Computed values

PBEsol run on Ru2FeSn (Fm-3m) finished: a-axis length = 6.148 Å, density = 10.77 g cm⁻³, average nearest-neighbor distance ⟨d_NN⟩ = 2.662 Å; vs experiment: a = 6.2 Å (Heusler, 298 K)
PBE run on Ga2Al3P5 (I-4m2) finished: a-axis length = 3.896 Å, lattice parameter c = 27.48 Å, density = 2.987 g cm⁻³, average nearest-neighbor distance ⟨d_NN⟩ = 2.383 Å, smallest first-neighbour distance of aluminum = 2.380 Å, largest Al–ligand distance in the first coordination shell = 2.384 Å
rVV10 run on Ge2Al2Te5 (P-3m1, trigonal) finished: a-axis length = 4.162 Å, lattice parameter c = 17.00 Å, density = 5.450 g cm⁻³, average nearest-neighbor distance ⟨d_NN⟩ = 2.899 Å
PBEsol run on Fe2Co3Pt3 (P4mm) finished: a-axis length = 3.736 Å, lattice parameter c = 7.183 Å, density = 14.47 g cm⁻³, average nearest-neighbor distance ⟨d_NN⟩ = 2.514 Å, smallest first-neighbour distance of iron = 2.449 Å, largest Fe–ligand distance in the first coordination shell = 2.784 Å
PBE+D3(BJ) run on zinc silicon nitride (ZnSiN2) (P-6m2, hexagonal) finished: a-axis length = 3.140 Å, lattice parameter c = 5.402 Å, density = 4.374 g cm⁻³, average nearest-neighbor distance ⟨d_NN⟩ = 1.813 Å
PBEsol run on Cs2MgF4 (I4/mmm, tetragonal), at p = 2 GPa finished: a-axis length = 4.111 Å, lattice parameter c = 14.29 Å, density = 5.034 g cm⁻³, average nearest-neighbor distance ⟨d_NN⟩ = 2.264 Å, ⟨d⟩ from the Mg site to its 6 NNs = 2.027 Å
PBE run on NaCoPd2Si2 (Imm2, orthorhombic) finished: a-axis length = 6.948 Å, cell parameter along the b axis = 9.274 Å, lattice parameter c = 5.804 Å
PBEsol run on Bi3Sb5 (R3m, rhombohedral) finished: a-axis length = 8.817 Å, lattice parameter c = 11.34 Å, density = 8.062 g cm⁻³, average nearest-neighbor distance ⟨d_NN⟩ = 2.961 Å, smallest first-neighbour distance of antimony = 2.927 Å, largest Sb–ligand distance in the first coordination shell = 3.435 Å
PBE run on ordered Ta0.5Nb0.5P (Imm2, orthorhombic) finished: a-axis length = 3.333 Å, cell parameter along the b axis = 3.348 Å, lattice parameter c = 11.44 Å, density = 8.741 g cm⁻³, average nearest-neighbor distance ⟨d_NN⟩ = 2.538 Å, smallest first-neighbour distance of niobium = 2.536 Å
PBE run on ordered Sc0.5In0.5N (P4/mmm, tetragonal) finished: a-axis length = 3.253 Å, lattice parameter c = 4.654 Å, density = 6.332 g cm⁻³, average nearest-neighbor distance ⟨d_NN⟩ = 2.300 Å
PBEsol run on Pd5NiGe3 (Amm2, orthorhombic), uniaxial strain ∥ [010]: +2.4% finished: a-axis length = 3.335 Å, cell parameter along the b axis = 11.69 Å, lattice parameter c = 6.586 Å, density = 10.46 g cm⁻³, average nearest-neighbor distance ⟨d_NN⟩ = 2.466 Å, smallest first-neighbour distance of germanium = 2.380 Å
PBE run on Mn4CP2 (P-62m, hexagonal) finished: a-axis length = 9.265 Å, lattice parameter c = 3.073 Å
PBE+D3(BJ) run on NbW2MoS8 (Pmm2, orthorhombic), (010) biaxial strain, ε = -1% finished: a-axis length = 3.161 Å, cell parameter along the b axis = 12.01 Å, lattice parameter c = 5.482 Å, density = 6.490 g cm⁻³, average nearest-neighbor distance ⟨d_NN⟩ = 2.405 Å, smallest first-neighbour distance of molybdenum = 2.402 Å
PBE run on ordered NaTa0.5Nb0.5O3 (P4mm, tetragonal) finished: a-axis length = 3.959 Å, lattice parameter c = 8.087 Å, density = 5.448 g cm⁻³, average nearest-neighbor distance ⟨d_NN⟩ = 2.068 Å
PBE run on VWN2 (R-3m), at 10 GPa (remark: doubtful) finished: a-axis length = 2.825 Å, lattice parameter c = 16.11 Å, density = 11.76 g cm⁻³, average nearest-neighbor distance ⟨d_NN⟩ = 2.089 Å, smallest first-neighbour distance of nitrogen = 2.064 Å, largest N–ligand distance in the first coordination shell = 2.163 Å
PBE run on ordered NiGe0.5Si0.5 (Pmn2_1, orthorhombic), uniaxial strain ∥ [100]: -3.6% finished: a-axis length = 3.280 Å, cell parameter along the b axis = 5.442 Å, lattice parameter c = 5.804 Å, density = 6.993 g cm⁻³, average nearest-neighbor distance ⟨d_NN⟩ = 2.328 Å, smallest first-neighbour distance of nickel = 2.282 Å
PBEsol run on AgBi2S3Br (P21/m), -2.4% uniaxial strain along [100] finished: a-axis length = 7.521 Å, cell parameter along the b axis = 4.010 Å, lattice parameter c = 10.95 Å, density = 7.205 g cm⁻³, average nearest-neighbor distance ⟨d_NN⟩ = 2.729 Å, smallest first-neighbour distance of bismuth = 2.600 Å
PBE run on Mo2SSe3, sheet finished: a-axis length = 3.283 Å, cell parameter along the b axis = 5.683 Å, average nearest-neighbor distance ⟨d_NN⟩ = 2.476 Å, thickness t measured between outermost atomic centres = 3.392 Å, smallest first-neighbour distance of sulfur = 2.411 Å, largest S–ligand distance in the first coordination shell = 2.419 Å
PBEsol run on Si2CGe (Pmn2_1, orthorhombic), (001) biaxial strain, ε = +1.5% finished: a-axis length = 3.429 Å, cell parameter along the b axis = 7.284 Å, lattice parameter c = 4.814 Å, density = 3.890 g cm⁻³, average nearest-neighbor distance ⟨d_NN⟩ = 2.027 Å, smallest first-neighbour distance of carbon = 1.922 Å
PBEsol run on GeSi2 (Imma, orthorhombic) finished: a-axis length = 3.893 Å, cell parameter along the b axis = 11.68 Å, lattice parameter c = 5.507 Å, density = 3.416 g cm⁻³, average nearest-neighbor distance ⟨d_NN⟩ = 2.368 Å
PBEsol run on RhCo11 (Pmm2), +4.5% biaxial strain in the (100) plane finished: a-axis length = 2.422 Å, cell parameter along the b axis = 12.52 Å, lattice parameter c = 4.482 Å, density = 9.181 g cm⁻³, average nearest-neighbor distance ⟨d_NN⟩ = 2.422 Å, smallest first-neighbour distance of rhodium = 2.422 Å
r²SCAN+D3(BJ) run on TiSnTe4 (P2/m), at 4 GPa finished: a-axis length = 6.077 Å, cell parameter along the b axis = 3.791 Å, lattice parameter c = 7.126 Å, density = 6.852 g cm⁻³, average nearest-neighbor distance ⟨d_NN⟩ = 2.769 Å, ⟨d⟩ from the Sn site to its 6 NNs = 2.915 Å
PBEsol run on BaPbZr2O6 (Amm2, orthorhombic) finished: a-axis length = 8.317 Å, cell parameter along the b axis = 5.881 Å, lattice parameter c = 5.952 Å, density = 7.106 g cm⁻³, average nearest-neighbor distance ⟨d_NN⟩ = 2.161 Å
PBEsol run on SrAgNiAs2 (I-4m2, tetragonal), (001) biaxial strain, ε = +1% finished: a-axis length = 4.297 Å, lattice parameter c = 10.44 Å, density = 6.957 g cm⁻³, average nearest-neighbor distance ⟨d_NN⟩ = 2.679 Å, smallest first-neighbour distance of strontium = 3.300 Å, largest Sr–ligand distance in the first coordination shell = 3.381 Å
PBEsol run on Fe3Co8Pd (P2/m, monoclinic), (010) biaxial strain, ε = -1% finished: a-axis length = 4.952 Å, cell parameter along the b axis = 3.559 Å, lattice parameter c = 7.824 Å, density = 9.462 g cm⁻³, average nearest-neighbor distance ⟨d_NN⟩ = 2.417 Å, smallest first-neighbour distance of palladium = 2.476 Å
PBE run on ordered AlTa0.5Nb0.5O4 (Cm, monoclinic), (001) biaxial strain, ε = -2% finished: a-axis length = 15.86 Å, cell parameter along the b axis = 3.541 Å, lattice parameter c = 5.170 Å, density = 5.215 g cm⁻³, average nearest-neighbor distance ⟨d_NN⟩ = 1.837 Å, smallest first-neighbour distance of aluminum = 1.791 Å
PBEsol run on SnSi3O8 (P2/m), +1.5% uniaxial strain along [001] finished: a-axis length = 4.279 Å, cell parameter along the b axis = 2.808 Å, lattice parameter c = 8.906 Å, density = 5.134 g cm⁻³, average nearest-neighbor distance ⟨d_NN⟩ = 1.819 Å, smallest first-neighbour distance of tin = 1.992 Å
PBE run on Sr2PdO3 (Immm, orthorhombic), (100) biaxial strain, ε = -0.75% finished: a-axis length = 3.603 Å, cell parameter along the b axis = 4.003 Å, lattice parameter c = 12.79 Å, density = 5.935 g cm⁻³, average nearest-neighbor distance ⟨d_NN⟩ = 2.172 Å, smallest first-neighbour distance of oxygen = 2.001 Å; vs experiment: Sr2PdO3 (Immm): a = 3.534, b = 3.982, c = 12.841 Å (single crystal, 296 K, single-crystal X-ray diffraction, on the paper's own axes); unstrained Sr2PdO3 (Immm): density = 6.06 g/cm³ (X-ray density, X-ray powder diffraction)
PBEsol run on tin carbide (SnC) (P6_3mc, hexagonal), uniaxial strain ∥ [1-100]: -2.4% finished: a-axis length = 3.495 Å, lattice parameter c = 11.65 Å, density = 6.939 g cm⁻³, average nearest-neighbor distance ⟨d_NN⟩ = 2.155 Å, smallest first-neighbour distance of carbon = 2.154 Å, largest C–ligand distance in the first coordination shell = 2.178 Å
PBE run on Li2PdO2 (Immm, orthorhombic) finished: a-axis length = 3.026 Å, cell parameter along the b axis = 3.791 Å, lattice parameter c = 9.265 Å, density = 4.758 g cm⁻³, average nearest-neighbor distance ⟨d_NN⟩ = 1.969 Å; vs experiment: a = 2.975, b = 3.74, c = 9.354 Å (diffraction, on the paper's own axes), density = 4.85 g/cm³ (Li2CuO2 type, single crystal, X-ray density, single-crystal X-ray diffraction)
PBEsol run on FeCoNi (Imm2, orthorhombic), uniaxial strain ∥ [010]: -0.5% finished: a-axis length = 2.450 Å, cell parameter along the b axis = 3.497 Å, lattice parameter c = 7.470 Å, density = 9.000 g cm⁻³, average nearest-neighbor distance ⟨d_NN⟩ = 2.450 Å, smallest first-neighbour distance of iron = 2.450 Å
PBEsol run on Ruddlesden–Popper Sr3V2O7, uniaxial strain ∥ [001]: +1% finished: a-axis length = 3.786 Å, lattice parameter c = 20.39 Å, density = 5.416 g cm⁻³, average nearest-neighbor distance ⟨d_NN⟩ = 2.079 Å, smallest first-neighbour distance of vanadium = 1.893 Å, largest V–ligand distance in the first coordination shell = 1.990 Å; vs experiment: unstrained Sr3V2O7 (tetragonal, I4/mmm): a = 3.839, c = 20.25 Å (polycrystal, powder X-ray diffraction)